Calculated properties

spinel NiCr2O4 [Fd-3m, #227], uniaxial strain ∥ [001]: -2.25% by MACE-MPA-0 (machine-learned potential) → atomic volume 11 Å^3/atom; vs expt.: unstrained NiCr2O4 (Fd-3m): volume 10.24 Å³/atom (302 K, diffraction)
PtSb2 [P-3m1, #164] by PBE+D3(BJ) → atomic volume 23 Å^3/atom; vs expt.: PtSb2 (Pa-3): volume 22.28 Å³/atom (diffraction)